Crystal  Space group  Functional  Volume [Å³/atom]  experiment
RhCr8  I4/mmm, tetragonal  r2SCAN meta-GGA  13.2  -
Pd4MgBa2As3  P-4m2, tetragonal  r2SCAN meta-GGA  21.2  -
PdMnO4  P2_1/c, monoclinic  r²SCAN+U  9.8  -
Ru2CoZrB  P4/mmm, tetragonal  r2SCAN meta-GGA  13.2  -
Cs3AsBr6  P2_1/c, monoclinic  r²SCAN+rVV10  40.1  -
InGa2Al2  C2/m  r2SCAN meta-GGA  20.0  -
Nb3GaBi6O18  P1, triclinic  r2SCAN meta-GGA  13.6  -
SnGaCu  R-3m, rhombohedral  r2SCAN meta-GGA  19.0  -
RhLa  P6_3/mmc, hexagonal  r2SCAN meta-GGA  24.8  -
Lu2SiAt2  R-3m, rhombohedral  r²SCAN+rVV10  31.9  -
Al5Zr3  Pmmm, orthorhombic  r2SCAN meta-GGA  18.3  -
LaCaSe2  I4_1/amd, tetragonal  r²SCAN+rVV10  27.0  -
orthorhombic W3Sc2O12  -  r2SCAN meta-GGA  18.4  volume 18.15 Å³/atom (350 K, diffraction)
CoPd2O6  P-31m  r²SCAN+U+rVV10  10.8  -
Bi4TiBa4  P-43n, cubic  r²SCAN+rVV10  41.9  -
In3ZnAu2Ca2  Cm, monoclinic  r2SCAN meta-GGA  22.6  -